{"formula": "FeCa2O3Br", "sg": "#129", "case": "two-dimensional crystal, thickness 1 layer", "xc": "r2SCAN+rVV10", "remark": "not the ground state", "near-Fermi-level density of states (DOS, window half-width ≈ 0.2 eV) [states/eV per atom]": 0.085, "spin polarization near the Fermi level [%]": -25.47, "maximum local spin moment [μB]": 3.753}
{"formula": "Co4HfGe6", "sg": "#121", "xc": "PET-OMat-S (machine-learned potential)", "B_0 [GPa]": 135}
{"formula": "Ru2LaB2(010)", "sg": "#70", "case": "4.5 Å thick layer", "xc": "r²SCAN", "workfunction [eV]": 3.47}
{"formula": "tetragonal TiSrO3", "sg": "#140", "xc": "QSGW", "calculated band gap [eV]": 4.08, "measured": "band gap = 3.22 eV (perovskite, single crystal, 8 K, photoluminescence)"}
{"formula": "InKAs", "sg": "#2", "xc": "PET-MAD-S 1.6+D3(BJ) (machine-learned potential)", "volume per atom [A^3/atom]": 30.4}
{"formula": "MgBaF4(010)", "sg": "#63", "case": "21.6 Å thick layer", "xc": "r2SCAN+SOC", "surface energy σ [J/m²]": 0.34}
{"formula": "Bi2Sb2S2TeSe3", "sg": "#8", "xc": "rev-vdW-DF2", "density ρ [g/cm3]": 6.437, "average nearest-neighbor distance ⟨d_NN⟩ [angstrom]": 2.798, "length of lattice vector a [angstrom]": 19.36, "unit-cell parameter b [angstrom]": 4.110, "unit-cell edge length c [angstrom]": 7.125, "angle β between the conventional lattice vectors a and c [°]": 97.28}
{"formula": "Sn3Pd4Mg2", "case": "thin (001)-oriented layer, t_film ≈ 9 Å, surface ∥ parent {0001}_hex, Pb replacing the outermost Sn", "xc": "HSE12s", "near-Fermi-level density of states (DOS, window half-width ≈ 0.2 eV) [states/eV per atom]": 0.354}
{"formula": "IrNbSr(100)", "sg": "#129", "case": "4.5 Å thick layer", "xc": "r²SCAN", "workfunction [eV]": 2.37}
{"formula": "Rb4BeP2", "case": "(11-20) film, about 9 Å thick (on the ordered crystal's own axes), with Sn for the outermost Be", "xc": "GGA-PBEsol", "ionization energy [eV]": 2.69}
{"formula": "beta′-MoO3", "case": "substitutional Na impurity at the Mo site (Na_{Mo}) (6-fold site), 1/8 substitution", "xc": "WC", "remark": "doubtful: it includes the strain energy of another functional's geometry", "substitutional energy [eV]": 11.25}
{"formula": "Fr4TeO5", "sg": "I4", "case": "Nb substituting for Te, 1 in 4", "xc": "r2SCAN+D3(BJ)-ATM", "remark": "doubtful: the cell's symmetry or starting geometry may have kept it from a lower structure", "substitutional energy [eV]": -4.56}
{"formula": "Co4MoNb(10-10)", "sg": "#164", "case": "12.1 Å thick layer", "xc": "HSE", "remark": "doubtful", "total magnetic moment per atom [μ_B/atom]": 1.34}
{"formula": "InAu3Sc4", "sg": "#166", "xc": "GGA-PBEsol", "B_0 [GPa]": 105}
{"formula": "KV5S8", "sg": "C2/m", "case": "neutral S vacancy (site 1 of 4), 28-atom cell, from the pure elements", "xc": "PET-OMat-S (machine-learned potential)", "E_f [eV]": 2.49}
{"formula": "ZnSn2Bi", "sg": "R3m", "case": "(11-20) surface, 8.7 Å film", "xc": "LDA", "remark": "doubtful: it includes the strain energy of another functional's geometry", "surface energy σ [J/m²]": 0.51}
{"formula": "Al4CuRu3", "sg": "#47", "case": "neutral Ru vacancy defect (v_{Ru}) (14-fold site), cell size N_atoms = 32", "xc": "r²SCAN", "greatest distance moved by any host atom [angstrom]": 0.074}
{"formula": "RuK2F2Cl4", "sg": "#12", "xc": "HSE", "calculated ε(lowest unoccupied) − ε(highest occupied) [eV]": 2.225, "maximum local spin moment [μB]": 1.344}
{"formula": "Hf2NbTi2C5", "sg": "R-3m", "case": "V substituting for Ti, 1 in 8", "xc": "r²SCAN", "length of lattice vector a [angstrom]": 3.174, "unit-cell edge length c [angstrom]": 38.67, "⟨d⟩ from the doped site to its 6 NNs [angstrom]": 2.177, "ΔV_atom/V_atom [%]": -0.585}
{"formula": "CuMgP(10-10)", "sg": "#186", "case": "10.2 Å thick layer", "xc": "sX-LDA", "ionization energy [eV]": 4.40}
{"formula": "La4SbSe3", "sg": "#47", "case": "substitutional S impurity at the Se site (S_{Se}) (site 2 of 2), 1/12 substitution", "xc": "PET-MAD-S 1.6 (machine-learned potential)", "substitutional energy [eV]": -0.18}
{"formula": "CuFrO", "sg": "#63", "xc": "PET-MAD-S 1.6 (machine-learned potential)", "lowest Γ-point phonon frequency excluding acoustic modes (imaginary reported as negative) [cm⁻¹]": 40.28}
{"formula": "RuCoNiAl", "sg": "I-4m2", "case": "(100) surface, 5.4 Å film", "xc": "PBEsol+DMFT", "maximum long-time d-shell magnetic moment in the paramagnetic phase [μB]": 0.995, "maximum short-time (τ = 0) d-shell moment [μB]": 1.648, "quasiparticle mass renormalization": 2.000}
{"formula": "Cu4Ni3", "sg": "#12", "xc": "r2SCAN+rVV10", "near-Fermi-level density of states (DOS, window half-width ≈ 0.2 eV) [states/eV per atom]": 0.727, "spin polarization near the Fermi level [%]": -48.33, "maximum local spin moment [μB]": 0.495}
{"formula": "SnAgBa(100)", "sg": "#129", "case": "9.7 Å thick layer", "xc": "r2SCAN+SOC", "workfunction [eV]": 2.95}
{"formula": "Cr4MoHf", "sg": "#216", "case": "neutral Mo vacancy defect (v_{Mo}), 24-site supercell, all Δμ = 0 relative to the elemental phases", "xc": "r²SCAN", "E_f [eV]": 4.44}
{"formula": "Y3N2", "sg": "#166", "case": "neutral C at an interstitial site (C_{i}), cell size N_atoms = 35", "xc": "HSE", "near-Fermi-level density of states (DOS, window half-width ≈ 0.4 eV) [states/eV per atom]": 0.391}
{"formula": "Pb2Tl2Se3", "sg": "#12", "xc": "r2SCAN+SOC", "calculated E_g^dir [eV]": 0.692}
{"formula": "TaVMoC2", "sg": "R3m", "case": "(11-20) surface, 9.1 Å film", "xc": "optB88-vdW", "near-Fermi-level density of states (DOS, window half-width ≈ 0.2 eV) [states/eV per atom]": 0.683}
{"formula": "TiTa8", "sg": "I4/mmm", "case": "(100) surface, 14.7 Å film", "xc": "r²SCAN", "workfunction [eV]": 3.78}
{"formula": "BiAgBaSe3", "sg": "#11", "xc": "HSE", "calculated largest eigenvalue gap in the neighborhood of the Fermi level [eV]": 1.538, "calculated ε(lowest unoccupied) − ε(highest occupied) [eV]": 1.538}
{"formula": "Ir4InSe8", "sg": "F-43m", "case": "(001) surface, 5.3 Å film", "xc": "r²SCAN", "workfunction [eV]": 4.65}